Simulation summary

At the LDA level, the (311) surface plane of fcc Cu (slab thickness = 10.7 Å) (remark: doubtful: it includes the strain energy of another functional's geometry) shows a surface energy γ of 2.1 J/m2. Experiment gives Cu (Fm-3m) a mean surface energy of 1.65 J/m² (solid-vapor). According to PBEsol, the (001) surface plane of orthorhombic Ti₃Sn (slab thickness = 9.4 Å) has a mean nearest-neighbour (NN) spacing of 2.751 Å, a separation of the film's two opposite outermost atomic planes of 7.587 Å and a shortest interatomic distance d_min of 2.716 Å. At the MACE-MPA-0 (machine-learned potential) level, Ge1 O8 Si1 Sn1 Zr1 (space group Imm2) shows a shear modulus (VRH average) of 89.72 GPa, an E_VRH of 232.1 GPa and a highest Γ-point phonon frequency of the simulation cell of 817.2 cm⁻¹. At the LDA level, the (010) surface plane of Mo1 W3 (space group Cmmm) (slab thickness = 6.7 Å) shows a near-Fermi-level density of states (DOS, window half-width ≈ 0.2 eV) of 0.921 states/eV per atom. According to PBE, a neutral H interstitial defect (Hᵢ) in diamond-cubic Ge (space group Fd-3m) (32-site supercell, all Δμ = 0 relative to the elemental phases) (remark: doubtful) has an energy of formation of 1.4 eV. At the PBE+D3(BJ) level, a Sb atom occupying a Te lattice site (Sb_Te) in Ga4 S2 Se1 Te1 (space group P3m1) (1/4 substitution) shows a lattice constant a of 3.743 Å, a c-axis length of 15.93 Å, an average distance from the dopant site to its 3 nearest neighbors of 2.642 Å and a per-atom volume change ΔV/V_0 of -0.828 %. According to PBEsol, the (110) surface plane of L10 NiFe (slab thickness = 10.5 Å) has a surface energy γ of 2.8 J/m2. At the LDA level, the (010) surface plane of FeB-type TiSi (space group Pnma) (slab thickness = 5.4 Å) shows an electron work function of 4.3 eV. At the PBEsol level, the (11-20) surface of delafossite AgAlO2 (space group R-3m) (4.4 Å film) shows an ionisation energy of 5.5 eV. According to r2SCAN, Hf1 O4 Sn1 (space group Cmmm) has a calculated largest gap near E_F of 2.973 eV and a calculated highest occupied to lowest unoccupied eigenvalue gap of 2.973 eV. At the PBE level, a N atom occupying an O lattice site (N_O) (2-fold site) in Au2 O3 (space group Fdd2) (x_N = 5.56%) shows a total magnetic moment per cell of 1 μ_B and a maximum site-projected spin moment of 0.581 μ_B. According to LDA, the (001) surface plane of Fe2 Ni3 (space group Immm) (slab thickness = 6.3 Å) has a net spin moment of 1.5 μB/atom. At the PW91 level, the (10-10) surface plane of C1 Mo1 (space group P6₃/mmc) (slab thickness = 5.0 Å) shows a calculated energy band gap of 0.0 eV. In experiments on bulk C1 Mo1 (phase not stated), the band gap is 0 eV (a metal, no gap). According to PET-OMat-S (machine-learned potential), Mo5 W1 (space group P2/m) has a volume per atom of 16 Å3/atom. According to PBE, a neutral missing Pt atom (v_Pt) (site 5 of 7) in Ge1 Pd1 Pt7 Si7 (space group Pm) (32-site supercell, all Δμ = 0 relative to the elemental phases) (remark: doubtful: it includes the strain energy of another functional's geometry) has an energy of formation of 1.4 eV. According to LDA, a two-dimensional (2D) nanosheet of Cu1 O2 Sn1 (space group P4mm) (3 layers thick) (remark: doubtful) has an electron work function of 4.8 eV. According to PBE, the (100) surface plane of rutile-type IrO₂ (slab thickness = 6.7 Å) (remark: doubtful: it includes the strain energy of another functional's geometry) has a surface energy γ of 2.0 J/m2. At the rev-vdW-DF2 level, neutral S on the W site (S_W) (next to 6 S) in S1 Se1 W1 (space group P-6m2) (24-site supercell, all Δμ = 0 relative to the elemental phases) shows an energy of formation of 5.2 eV. According to PBEsol, tetragonal BaTiO₃ has a highest Γ-point phonon frequency of the simulation cell of 758.9 cm⁻¹. According to r2SCAN, Ba1 Ca3 Hg4 Sr2 (space group Pm) has a near-Fermi-level density of states (DOS, window half-width ≈ 0.4 eV) of 0.820 states/eV per atom. At the PBE level, La1 Nb1 O7 Y2 (space group Cmcm) shows a hole effective mass m_h* harmonically averaged over directions of 1.957 m0. According to SevenNet-0 (machine-learned potential), the (100) surface plane of Fe1 Ge3 La1 (space group I4mm) (slab thickness = 6.5 Å) has a surface energy γ of 0.9 J/m2. According to PBEsol, SnAl2 (space group P6222) has a calculated energy band gap of 0.0 eV. At the PBE level, the (10-10) surface plane of Al1 Cu1 (space group R-3m) (slab thickness = 5.6 Å) shows a near-Fermi-level density of states (DOS, window half-width ≈ 0.2 eV) of 0.343 states/eV per atom. According to mBJ, O3 Sc1 Y1 (space group R3) has a calculated energy band gap of 5.6 eV. When O3 Sc1 Y1 (amorphous) is measured, the band gap is 6.0 eV (film). According to MACE-MPA-0 (machine-learned potential), Al3 O6 Ti1 (space group R3) has a formation enthalpy of -3.1 eV/atom. At the PBEsol level, the (11-20) surface plane of C1 Cd1 Si1 Te1 (space group R3m) (slab thickness = 5.8 Å) shows a calculated energy band gap of 0.7 eV. At the PBEsol level, the (110) surface plane of chalcopyrite-type ZnGeP₂ (slab thickness = 5.8 Å) shows an ionisation energy of 5.4 eV. According to r2SCAN, wurtzite CdTe (space group P63mc) has a volume per atom of 35 Å3/atom. Experimentally, CdTe (F-43m) has a volume of 34.01 Å³/atom (diffraction). According to PBE, a thin film exposing the (010) face of Si2 W1 Zr1 (roughly 10 angstroms thick, using the ordered phase's crystallographic axes) has a lattice constant a of 3.987 Å, a unit-cell parameter b of 6.381 Å, a mean nearest-neighbour (NN) spacing of 2.522 Å and a z_max − z_min of the atomic positions of 8.915 Å. According to LDA, the (001) surface plane of Hf1 P1 (space group Fm-3m) (slab thickness = 13.1 Å) has an electron work function of 4.0 eV. According to MACE-MPA-0 (machine-learned potential), a two-dimensional (2D) nanosheet of Mo1 Re1 S1 Se7 W2 has a formation enthalpy of -0.5 eV/atom.